Simulation summary

SevenNet-0 (machine-learned potential) run on wurtzite MgSe finished: B_0 = 47 GPa; vs measured: MgSe (Fm-3m): bulk modulus = 62.8 GPa (powder, energy-dispersive X-ray diffraction under pressure)
MACE-MPA-0 (machine-learned potential) run on Fe₃CoB₄ (Imm2) finished: B_0 = 253 GPa
PET-MAD-S 1.6 (machine-learned potential) run on InBPSb (Pmm2) (remark: doubtful: the cell is unstable against strain in DFT) finished: B_0 = 66 GPa
PET-OMat-S+D3(BJ) (machine-learned potential) run on Sn₂Ge₂S₇Se (P3m1) finished: B_0 = 40 GPa
r2SCAN meta-GGA run on CuPtSb (F4̄3m) finished: B_0 = 134 GPa
PET-OMat-S (machine-learned potential) run on Co₁₀Pt₅Ni (Pm) finished: B_0 = 165 GPa
DFT (PBEsol) run on LaNbO₃ (Pm3̄m) finished: B_0 = 203 GPa
MACE-MPA-0 (machine-learned potential) run on SnSi3 (P-4m2), on the lattice of GeSi3 finished: B_0 = 127 GPa
SevenNet-l3i5 (machine-learned potential) run on Nb₇WCN₅ (Amm2) finished: B_0 = 274 GPa
SevenNet-0 (machine-learned potential) run on Nb₃TiO₈ (Cmmm) finished: B_0 = 222 GPa
SevenNet-l3i5 (machine-learned potential) run on InAl₂P₂As (P3m1) finished: B_0 = 62 GPa
MACE-MPA-0+D3(BJ) (machine-learned potential) run on LiOH (R3m) finished: B_0 = 62 GPa; vs measured: LiOH (P4/nmm): bulk modulus = 11.4 GPa (neutron powder diffraction)